[HSE06] molybdenum phosphide (MoP2) (#12): lowest q = 0 optical phonon frequency ν_opt (minus sign if imaginary) = 193.6 cm-1
[MACE-MPA-0 (machine-learned potential)] GeMg2P4Si (#82): bulk modulus = 78 GPa
[r2SCAN] intermetallic Ti8Mo2CuNi (#139): V/N = 15.5 A^3/atom
[r2SCAN] titanium iridium germanide (TiIrGe) (#216): cell length a = 5.922 Å, mass density = 10.00 g/cm^3, mean NN distance = 2.564 Å
[rMS-RPBEl] sodium lithium selenide (NaLiSe) (#129): heat of formation = -1.18 eV atom⁻¹
[HSE06+BSE] F4H4MgSrZn2 (#65): refractive index n at 589 nm with electron-hole interaction = 1.803
[OFR2] intermetallic CaNi3ZnAl (#10): V/N = 14.6 A^3/atom
[r2SCAN] Mg3Sc2O6 (R3m): V/N = 12.1 A^3/atom
[HSE06] SSc2Te (#160): heat of formation = -1.70 eV atom⁻¹
[PBEsol] Al4Bi3In3P4 (#160): V/N = 26.3 A^3/atom
[r2SCAN] intermetallic Ta2NiAl3 (#194), P = 10 GPa: ρph(300 K) in the ab plane = 26.34 uOhm cm, phonon-limited electrical resistivity ρc at 300 K = 7.567 uOhm cm, λep = 0.129, electron MFP at 300 K = 16.22 nm
[PET-OMAD-S (machine-learned potential)] AlLaSSe (#6): V/N = 23.2 A^3/atom
[PET-OMAD-S (machine-learned potential)] AlAsTe2 (#160): V/N = 25.3 A^3/atom
[HSE12] barium zinc cadmium antimonide (Ba3ZnCdSb4) (#8): V/N = 34.4 A^3/atom
[BLYP] calcium lead hafnium oxide (CaPbHf2O6) (#44): mh* (harmonic average over directions) = 1.847 mₑ
[PET-OMAD-S (machine-learned potential)] As2B3GaSb2 (#8) (remark: without LO-TO splitting): highest Γ-point phonon frequency = 627 cm-1
[DD-r2SCANH] calcium lanthanum tantalum oxide (Ca2LaTaO6) (#12): calculated energy band gap = 5.96 eV
[PBEsol] barium strontium calcium selenide (BaSr2CaSe4) (#65), +1.5% equibiaxial strain in (010), other strain components zero: lowest q = 0 optical phonon frequency ν_opt (minus sign if imaginary) = 62.46 cm-1, relative permittivity εr (electronic contribution, averaged over directions) = 5.509, polarization-averaged long-wavelength refractive index = 2.347
[r2SCAN+D3(BJ)] ClHKNaO (#6) (remark: doubtful): mh* (harmonic average over directions) = 3.572 mₑ
[LDA] HfTiSb (P4/nmm): V/N = 19.1 A^3/atom
[PBEsol] Li6S2Se (#139): elastic stiffness constant C13 = 19.54 GPa, elastic stiffness constant C33 = 79.81 GPa, elastic stiffness constant C44 = 31.91 GPa, Poisson's ratio (Hill) = 0.188, longitudinal wave speed cL in a polycrystal = 6.141 km s⁻¹, polycrystalline shear wave velocity = 3.806 km s⁻¹
[evGW0@r2SCAN] BrCaI2K (#1), under biaxial strain of +3% in the (001) plane: calculated Eg (direct) = 6.418 eV
[PBEsol] C2Ge2TiV3 (#156) (remark: without LO-TO splitting): highest Γ-point phonon frequency = 694 cm-1
[RS-DDH] tetragonal rutile O2Sn, under biaxial strain of -1% in the (110) plane: calculated Eg (direct) = 3.491 eV [experiment: unstrained O2Sn (rutile, P42/mnm): band gap 3.8 eV (powder, UV-vis-NIR diffuse reflectance)]
[HSE06] CdHg3Se2Te2 (#35): heat of formation = -0.38 eV atom⁻¹
[PBEsol] CaRu2BGe2 (P4/mmm) (remark: without LO-TO splitting): highest Γ-point phonon frequency = 577 cm-1
[HSE06+D3(BJ)] Zn6Te5S (Cm), +1% biaxial strain in the (001) plane (remark: without LO-TO splitting): highest Γ-point phonon frequency = 284 cm-1
[PBEsol] Bi3In2SbTe2 (#1): V/N = 31.4 A^3/atom
[PET-MAD-S 1.6 (machine-learned potential)] Cd3AlGa2Sb3Te3 (Cm): heat of formation = -0.38 eV atom⁻¹
[SevenNet-l3i5 (machine-learned potential)] Al2As3In3Sb2 (#160): arithmetic mean of the Voigt and Reuss shear moduli = 19.60 GPa, E_Hill = 51.89 GPa, elastic stiffness constant C11 = 76.25 GPa, elastic stiffness constant C12 = 35.67 GPa, elastic stiffness constant C13 = 32.67 GPa, elastic stiffness constant C33 = 87.65 GPa
[MACE-MPA-0 (machine-learned potential)] Cu2GaAlTe2Se2 (C2): lowest q = 0 optical phonon frequency ν_opt (minus sign if imaginary) = 54.44 cm-1
[AM05] tin zirconium chloride (SnZrCl6) (#148): heat of formation = -1.44 eV atom⁻¹